Simulation summary

According to PBE, cubic Li8Te3O [Pm-3m] has a density of 3.358 g/cm³, a mean distance to the nearest neighbour of 2.426 Å, a lattice constant a of 6.079 Å and a mean distance from the Te site to its 8 nearest neighbours of 2.754 Å.
At the PBEsol level, Ge4SSe2Te [C2/m] shows a density of 5.785 g/cm³, a mean distance to the nearest neighbour of 2.764 Å, a lattice constant a of 13.14 Å, a lattice constant b of 3.956 Å, a lattice constant c of 6.811 Å and a β of the conventional cell of 99.62 °.
According to r²SCAN+D3(BJ), Hf4S2Se3Te3 [P3m1] has a density of 7.362 g/cm³, a mean distance to the nearest neighbour of 2.691 Å, a lattice constant a of 3.781 Å, a lattice constant c of 25.47 Å and a mean distance from the Hf site to its 6 nearest neighbours of 2.711 Å.
At the PBE level, tetragonal CuGaBS4 [I-4] shows a density of 3.628 g/cm³, a mean distance to the nearest neighbour of 2.048 Å, a lattice constant a of 4.824 Å, a lattice constant c of 10.71 Å and a mean distance from the S site to its 3 nearest neighbours of 2.183 Å.
According to PBEsol, cubic K2AgCoF6 [Fm-3m] has a density of 4.019 g/cm³, a mean distance to the nearest neighbour of 2.174 Å, a lattice constant a of 8.403 Å and a mean distance from the K site to its 12 nearest neighbours of 2.976 Å.
According to LDA, orthorhombic NiCuAl2 [Cmmm] has a density of 5.316 g/cm³, a mean distance to the nearest neighbour of 2.432 Å, a lattice constant a of 4.891 Å, a lattice constant b of 8.414 Å, a lattice constant c of 8.026 Å and a mean distance from the Ni site to its 10 nearest neighbours of 2.440 Å.
At the PBEsol level, chalcopyrite AgGaSe2 shows a density of 5.735 g/cm³, a mean distance to the nearest neighbour of 2.469 Å, a lattice constant a of 5.916 Å, a lattice constant c of 11.10 Å and a mean distance from the Se site to its 4 nearest neighbours of 2.513 Å. When AgGaSe2 (I-42d) is measured, the density is 5.84 g/cm³ (chalcopyrite, X-ray) and a = 5.985, c = 10.9 Å (chalcopyrite, 298 K).
According to PBE+D3(BJ), SiZrGe2O8 [Pmm2] has a density of 4.965 g/cm³, a mean distance to the nearest neighbour of 1.848 Å, a lattice constant a of 2.973 Å, a lattice constant b of 3.599 Å, a lattice constant c of 12.27 Å and a mean distance from the Si site to its 4 nearest neighbours of 1.798 Å.
At the LDA level, monoclinic YScB2N4 [P2/m] shows a density of 4.584 g/cm³, a mean distance to the nearest neighbour of 1.836 Å, a lattice constant a of 5.573 Å, a lattice constant b of 2.648 Å, a lattice constant c of 5.688 Å and a β of the conventional cell of 114.1 °.
According to PBE+D3(BJ), HfSnS4 [C2/m] has a density of 5.284 g/cm³, a mean distance to the nearest neighbour of 2.549 Å, a lattice constant a of 13.12 Å, a lattice constant b of 3.624 Å, a lattice constant c of 6.358 Å and a β of the conventional cell of 117.8 °.
According to PBE, cubic Al4SbAs3 [P-43m] (uniaxially strained by +1.5% along [001]) has a density of 3.733 g/cm³, a mean distance to the nearest neighbour of 2.528 Å, a shortest distance from As to its first shell of neighbours of 2.513 Å, a longest distance from As to its first shell of neighbours of 2.514 Å and a mean transverse strain of -0.472 %.
At the PBEsol level, tetragonal V2CrAu [P4/mmm] shows a density of 10.78 g/cm³, a mean distance to the nearest neighbour of 2.537 Å, a lattice constant a of 2.963 Å, a lattice constant c of 6.154 Å and a mean distance from the Cr site to its 10 nearest neighbours of 2.568 Å.
At the PBEsol level, spinel Sn3N4 shows a density of 7.400 g/cm³, a mean distance to the nearest neighbour of 2.123 Å, a lattice constant a of 9.045 Å and a mean distance from the Sn site to its first shell of neighbours of 2.162 Å. In the lab, Sn3N4 (Fd-3m) shows a density of 7.42 g/cm³ (γ, spinel) and a = 9.033 Å (powder X-ray diffraction).
According to PBE, rock-salt GeSe [Fm-3m] has a density of 5.548 g/cm³, a mean distance to the nearest neighbour of 2.831 Å, a lattice constant a of 5.662 Å and a mean distance from the Se site to its 6 nearest neighbours of 2.831 Å. Experimentally, it has a = 5.73 Å (high-temperature cubic B1). Experimentally, GeSe (orthorhombic, Pnma) has a density of 5.52 g/cm³.
According to PBEsol, monoclinic GeCO4 [P21] has a density of 4.019 g/cm³, a mean distance to the nearest neighbour of 1.513 Å, a lattice constant a of 4.626 Å, a lattice constant b of 4.049 Å, a lattice constant c of 6.558 Å and a β of the conventional cell of 90.09 °.
According to PBE, bixbyite Sc2O3 has a density of 3.783 g/cm³, a mean distance to the nearest neighbour of 2.100 Å, a lattice constant a of 9.894 Å and a mean distance from the Sc site to its 6 nearest neighbours of 2.132 Å. Experiment gives it a density of 3.86 g/cm³ (cubic, 293 K) and a = 9.845 Å (cubic).
According to PBE, Lu2GeSiO7 [Pm] has a density of 6.582 g/cm³, a mean distance to the nearest neighbour of 1.773 Å, a lattice constant a of 5.154 Å, a lattice constant b of 7.946 Å, a lattice constant c of 7.389 Å and a β of the conventional cell of 110.2 °.
At the PBEsol level, rhombohedral LuGa2AlO6 [R3] shows a density of 7.025 g/cm³, a mean distance to the nearest neighbour of 1.945 Å, a lattice constant a of 5.108 Å, a lattice constant c of 13.73 Å and a mean distance from the Lu site to its 6 nearest neighbours of 2.216 Å.
According to PBE, tetragonal HfNbGe2O8 [I-4m2] has a density of 6.347 g/cm³, a mean distance to the nearest neighbour of 1.840 Å, a lattice constant a of 6.727 Å, a lattice constant c of 6.297 Å and a mean distance from the Nb site to its 8 nearest neighbours of 2.182 Å.
According to PBEsol, CsCl-type LiAg [Pm-3m] (uniaxially strained by +1% along [110]) has a density of 6.319 g/cm³, a mean distance to the nearest neighbour of 2.689 Å, a shortest distance from Ag to its first shell of neighbours of 2.689 Å, a longest distance from Ag to its first shell of neighbours of 2.703 Å and a mean transverse strain of -0.314 %. Measurements on unstrained LiAg (CsCl type, Pm-3m) find a density of 5.99 g/cm³.
At the PBEsol level, rhombohedral MgAl [R-3m] shows a density of 2.223 g/cm³, a mean distance to the nearest neighbour of 2.972 Å, a lattice constant a of 3.035 Å, a lattice constant c of 14.40 Å and a mean distance from the Mg site to its 12 nearest neighbours of 3.004 Å.
At the r²SCAN level, orthorhombic TaWGe2Si2 [Amm2] shows a density of 10.63 g/cm³, a mean distance to the nearest neighbour of 2.669 Å, a lattice constant a of 4.662 Å, a lattice constant b of 4.664 Å, a lattice constant c of 8.134 Å and a mean distance from the Ta site to its 10 nearest neighbours of 2.695 Å.
At the PBE level, tetragonal YHF2 [P4/mmm] shows a density of 2.600 g/cm³, a mean distance to the nearest neighbour of 2.163 Å, a lattice constant a of 4.366 Å, a lattice constant c of 4.285 Å and a mean distance from the Y site to its 6 nearest neighbours of 2.170 Å.
At the PBEsol level, orthorhombic LaHfCoAu [Amm2] shows a density of 11.74 g/cm³, a mean distance to the nearest neighbour of 2.568 Å, a lattice constant a of 4.471 Å, a lattice constant b of 3.643 Å, a lattice constant c of 9.959 Å and a mean distance from the Hf site to its 7 nearest neighbours of 2.865 Å.